Simulation summary

Task: estimate the LAK result for an In atom occupying a Si lattice site in C3Si (space group P3m1) (on 1 of 9 sublattice sites).
Answer: calculated max. energy gap near EF 1.544 eV and calculated E_gap (HOMO-LUMO) 0.000 eV

Q: What does r²SCAN give for the (11-20) surface of AlCu (space group P-6m2) (6.9 Å thick)?
A: The vacuum work function is 4.22 eV.

Q: What does PBEsol give for the (11-20) surface of SnGeSSe (space group R3m) (8.0 Å film)?
A: The EA is 3.97 eV.

Task: estimate the PBEsol result for a P atom occupying a N lattice site in VZrCN (space group P3m1) (doped with 25% phosphorus).
Answer: near-Fermi-level density of states (DOS, window half-width ≈ 0.4 eV) 0.626 states/eV per atom

Task: estimate the PBEsol result for a 2D slab of Ta2NbSnTe4Se4.
Answer: vacuum work function 4.92 eV

Task: estimate the TPSS result for SrCuP (space group P63/mmc).
Answer: near-Fermi-level density of states (DOS, window half-width ≈ 0.4 eV) 0.153 states/eV per atom

Task: estimate the PBE+D3(BJ) result for a sheet of BiSbSTe2 (remark: doubtful).
Answer: orientationally averaged effective hole mass (harmonic average) 0.480 m_e

Q: What does PET-OMat-S (machine-learned potential) give for InGaAl2 (space group Pm)?
A: The formation energy per atom is 0.12 eV atom⁻¹.

Task: estimate the PBEsol result for a sheet of Ta3Cl8 (remark: doubtful: the average over energy may be far from the value at the Fermi level itself, and can even change the other way).
Answer: near-Fermi-level density of states (DOS, window half-width ≈ 0.4 eV) 0.249 states/eV per atom

Q: What does HSE06@PBE give for ordered Cs0.5K0.5Br (space group R-3m)?
A: The calculated max. energy gap near EF is 5.329 eV and the calculated E_gap (HOMO-LUMO) is 5.329 eV.

Task: estimate the PBE result for AlB2-type HfB2 (space group P6/mmm).
Answer: near-Fermi-level density of states (DOS, window half-width ≈ 0.4 eV) 0.088 states/eV per atom

Q: What does GLLB-SC give for the (100) surface of Ga2AlAs2Sb (space group I-4m2) (4.2 Å thick)?
A: The calculated smallest direct gap is 1.760 eV.

Task: estimate the PBEsol result for the (0001) surface of Mg3Sn (space group P63/mmc) (15.6 Å thick).
Answer: average nearest-neighbor distance 3.107 Å, distance between the top and bottom atomic planes of the slab 12.96 Å and minimum atomic pair distance r_min 3.088 Å

Task: estimate the r2SCAN+D4 result for a neutral S-on-Hg antisite (site 2 of 2) in Cd3Hg2S5 (space group R3m) (30-atom cell, from the pure elements) (remark: doubtful: it includes the strain energy of another functional's geometry).
Answer: defect formation enthalpy ΔHf 2.24 eV

Q: What does HSEsol give for the (11-20) surface of ordered Sn0.5Ge0.25Si0.25 (space group R3m) (8.6-Å-thick slab passivated with hydrogen)?
A: The calculated smallest direct gap is 1.648 eV.

Task: estimate the r2SCAN+D3(BJ) result for C substituting for N (site 4 of 5) in Sc2In2GaN5 (space group Cm) (1 in 15).
Answer: energy of substitution 3.43 eV

Q: What does LAK give for a C atom occupying a N lattice site in rock salt ZrN (space group Fm-3m) (doped with 25% carbon)?
A: The near-Fermi-level density of states (DOS, window half-width ≈ 0.4 eV) is 0.280 states/eV per atom.

Task: estimate the r2SCAN+SOC result for the (110) surface of ordered Hf0.5Zr0.5C (space group P4/mmm) (9.4 Å thick).
Answer: surface energy per unit area 1.82 J m-2

Q: What does r²SCAN give for a Ga atom occupying a Ge lattice site (site 2 of 3) in ordered Ge1.5Si1.5N4 (space group Pm) (on 1 of 6 sublattice sites)?
A: The unit-cell edge length a is 7.800 Å, the cell length b is 2.995 Å, the c-axis lattice parameter is 7.894 Å, the mean dopant–neighbour distance over the 4 closest atoms is 1.871 Å and the change in average atomic volume is 0.956 %.

Task: estimate the MACE-MPA-0 (machine-learned potential) result for ordered Mg0.25Zn0.5Hg0.25Se (space group Pmm2).
Answer: formation energy per atom -0.71 eV atom⁻¹

Q: What does r²SCAN give for a neutral Pb vacancy defect (site 2 of 2) in Pb4SnS5 (space group Immm) (30-atom host supercell)?
A: The calculated max. energy gap near EF is 0.663 eV and the calculated E_gap (HOMO-LUMO) is 0.663 eV.
Experimentally, undoped Pb0.8Sn0.2S (alloy, Pnma) has a band gap of 1.22 eV (295 K, diffuse reflectance).

Q: What does r²SCAN give for a neutral Si-on-Ge antisite in CoNiGeSi (space group Pmn21) (32-atom cell)?
A: The near-Fermi-level density of states (DOS, window half-width ≈ 0.4 eV) is 0.332 states/eV per atom.

Task: estimate the r²SCAN result for the (101) surface of defect stannite ZnGa2S4 (14.0 Å thick).
Answer: ionization potential (IP) 6.58 eV

Q: What does PBEsol give for the (110) surface of MnZn (space group Pm-3m) (4.2 Å thick)?
A: The average nearest-neighbor distance is 2.598 Å, the distance between the top and bottom atomic planes of the slab is 2.661 Å and the minimum atomic pair distance r_min is 2.598 Å.